crystal, symmetry, case, experiment, theory, formation energy per atom [eV per atom]
NiCdTeO6, #163, -, -, r2SCAN+U, -1.14
VMnK2O4, #7, -, -, r2SCAN+U, -2.15
half-Heusler RhThSb, -, -, -, r²SCAN, -1.17
Ni2Si3, P-3m1, -, -, LDA, -0.33
CrCaF5, #15, -, -, r2SCAN+rVV10, -3.61
rock-salt LaSb, -, -, "formation enthalpy = -261.1 kJ/mol (300 K, direct-reaction isoperibol calorimetry)", r²SCAN, -1.53
Pa3LiSb5, #193, spin polarization neglected, -, r2SCAN+rVV10, -0.64
elpasolite LuNaCs2F6, -, -, -, PBE0, -3.45